Calculated properties

Crystal, Space group, Case, experimental value, Method, Remark, Result
NaAuCl2, Amm2, at 1 GPa, -, DFT-PBEsol, doubtful, lattice parameter a 3.876 Å; unit-cell edge length c 11.90 Å; longest Na–X distance (X = first-shell neighbor) 3.060 Å
InBSb2, R3m, -, -, DFT-PBE, -, lattice parameter a 4.158 Å; unit-cell edge length c 21.48 Å; crystal density 5.717 g/cm^3; average nearest-neighbor distance ⟨dNN⟩ 2.456 Å
V2SnNiO8, C2/m, -, -, DFT-PBE, -, lattice parameter a 8.487 Å; b-axis length 5.718 Å; unit-cell edge length c 6.354 Å; crystal density 4.388 g/cm^3; average nearest-neighbor distance ⟨dNN⟩ 1.774 Å; β angle of the conventional unit cell 91.42 °
In6P5As, C222, -, -, DFT (r2SCAN), -, lattice parameter a 5.939 Å; b-axis length 17.81 Å; unit-cell edge length c 5.939 Å; crystal density 4.857 g/cm^3; average nearest-neighbor distance ⟨dNN⟩ 2.564 Å; shortest bond length from In to its first coordination sphere 2.558 Å
SiGe, Pmma, +1.2% biaxial strain in the (100) plane, -, DFT-PBE, -, lattice parameter a 3.945 Å; b-axis length 4.022 Å; unit-cell edge length c 5.673 Å; crystal density 3.715 g/cm^3; average nearest-neighbor distance ⟨dNN⟩ 2.425 Å; shortest bond length from Ge to its first coordination sphere 2.454 Å
Al2CuCo, P4/mmm, +3% uniaxial strain along [001], -, DFT-PBE, -, lattice parameter a 2.852 Å; unit-cell edge length c 6.189 Å; crystal density 5.819 g/cm^3; average nearest-neighbor distance ⟨dNN⟩ 2.508 Å; shortest bond length from Al to its first coordination sphere 2.473 Å; longest Al–X distance (X = first-shell neighbor) 3.326 Å
ordered AlAs0.5Sb0.5, P3m1, +2% uniaxial strain along [0001], -, DFT-PBE, -, lattice parameter a 4.201 Å; unit-cell edge length c 7.089 Å; crystal density 3.842 g/cm^3; average nearest-neighbor distance ⟨dNN⟩ 2.560 Å; shortest bond length from Al to its first coordination sphere 2.525 Å; longest Al–X distance (X = first-shell neighbor) 2.726 Å
SnSi5C6, P3m1, -, -, DFT-PBEsol, -, lattice parameter a 3.158 Å; unit-cell edge length c 15.57 Å; crystal density 4.088 g/cm^3; average nearest-neighbor distance ⟨dNN⟩ 1.896 Å
GeSb2Se2Te2, Pmm2, -, -, DFT-PBE, -, lattice parameter a 5.871 Å; b-axis length 5.995 Å; unit-cell edge length c 12.20 Å; crystal density 5.641 g/cm^3; average nearest-neighbor distance ⟨dNN⟩ 2.751 Å
Ni3Li3TeO8, R-3m, -, -, PBE+U, -, lattice parameter a 6.007 Å; unit-cell edge length c 14.75 Å
NbAlPb2O6, P4/mmm, +3% uniaxial strain along [110], -, DFT-PBE, -, lattice parameter a 4.035 Å; unit-cell edge length c 7.822 Å; crystal density 8.223 g/cm^3; average nearest-neighbor distance ⟨dNN⟩ 2.112 Å; shortest bond length from Al to its first coordination sphere 1.928 Å; longest Al–X distance (X = first-shell neighbor) 2.018 Å
InLiTl2Cl6, P-3m1, +1% uniaxial strain along [0001], -, DFT-PBE, -, lattice parameter a 7.226 Å; unit-cell edge length c 6.436 Å; crystal density 4.241 g/cm^3; average nearest-neighbor distance ⟨dNN⟩ 2.708 Å; shortest bond length from In to its first coordination sphere 2.542 Å; longest In–X distance (X = first-shell neighbor) 2.542 Å
PtNbS4, C2/m, at 1.5 GPa, -, PBE+D3(BJ), -, lattice parameter a 12.17 Å; b-axis length 3.462 Å; unit-cell edge length c 5.920 Å; crystal density 6.332 g/cm^3; average nearest-neighbor distance ⟨dNN⟩ 2.421 Å; shortest bond length from Nb to its first coordination sphere 2.446 Å
Re2Ta2SeTe7, P3m1, at 3 GPa, -, r²SCAN+rVV10, -, lattice parameter a 3.584 Å; unit-cell edge length c 26.16 Å; crystal density 9.736 g/cm^3; average nearest-neighbor distance ⟨dNN⟩ 2.694 Å; shortest bond length from Se to its first coordination sphere 2.524 Å; longest Se–X distance (X = first-shell neighbor) 2.524 Å
SnWO4, P4/mmm, +1.2% biaxial strain in the (110) plane, -, DFT-PBE, -, lattice parameter a 3.575 Å; unit-cell edge length c 5.185 Å; crystal density 9.185 g/cm^3; average nearest-neighbor distance ⟨dNN⟩ 2.169 Å; shortest bond length from O to its first coordination sphere 2.149 Å; longest O–X distance (X = first-shell neighbor) 2.800 Å
CoCu2SiO4, Pmn2_1, -, -, PBE+U, -, lattice parameter a 6.349 Å; b-axis length 5.655 Å; unit-cell edge length c 5.151 Å
NbVO4, Cmmm, +2% biaxial strain in the (010) plane, -, DFT-PBEsol, -, lattice parameter a 6.702 Å; b-axis length 6.604 Å; unit-cell edge length c 3.009 Å; crystal density 5.182 g/cm^3; average nearest-neighbor distance ⟨dNN⟩ 1.990 Å; shortest bond length from V to its first coordination sphere 1.975 Å
alpha-PbCsI3, -, at 3 GPa, "PbCsI3 (cubic perovskite, Pm-3m) at ambient pressure: a = 6.289 Å", DFT-PBE, -, lattice parameter a 6.102 Å; crystal density 5.268 g/cm^3; average nearest-neighbor distance ⟨dNN⟩ 3.304 Å; shortest bond length from I to its first coordination sphere 3.051 Å; longest I–X distance (X = first-shell neighbor) 3.051 Å; ΔV/V0 -13.27 %
Ga2Ni2HfSr, Imm2, at 0.5 GPa, -, DFT-PBE, doubtful, lattice parameter a 3.800 Å; b-axis length 8.155 Å; Hf-site bond length averaged over the 8 nearest neighbours 2.742 Å
Sn4ZnCdO10, Amm2, +1% biaxial strain in the (010) plane, -, DFT (r2SCAN), -, lattice parameter a 10.65 Å; b-axis length 3.900 Å; unit-cell edge length c 10.64 Å; crystal density 6.110 g/cm^3; average nearest-neighbor distance ⟨dNN⟩ 2.035 Å; shortest bond length from Cd to its first coordination sphere 2.159 Å
Al2GaInO6, R3, +1.6% biaxial strain in the (0001) plane, -, DFT-PBE, -, lattice parameter a 5.164 Å; unit-cell edge length c 13.44 Å; crystal density 5.369 g/cm^3; average nearest-neighbor distance ⟨dNN⟩ 1.956 Å; shortest bond length from In to its first coordination sphere 2.116 Å; longest In–X distance (X = first-shell neighbor) 2.304 Å
Zr2Co21B6, Fm-3m, -, a = 10.597 Å (diffraction), DFT-PBE, -, lattice parameter a 10.58 Å; crystal density 8.330 g/cm^3; average nearest-neighbor distance ⟨dNN⟩ 2.133 Å
PtNiSi2, Pmn21, -, -, DFT-PBEsol, -, lattice parameter a 3.475 Å; b-axis length 5.359 Å; unit-cell edge length c 5.776 Å; crystal density 9.569 g/cm^3; average nearest-neighbor distance ⟨dNN⟩ 2.345 Å; shortest bond length from Pt to its first coordination sphere 2.343 Å
MgGe2SnTe5, P3m1, -0.5% uniaxial strain along [0001], -, rev-vdW-DF2, -, lattice parameter a 4.266 Å; unit-cell edge length c 16.24 Å; crystal density 6.010 g/cm^3; average nearest-neighbor distance ⟨dNN⟩ 2.935 Å; shortest bond length from Te to its first coordination sphere 2.832 Å; longest Te–X distance (X = first-shell neighbor) 3.249 Å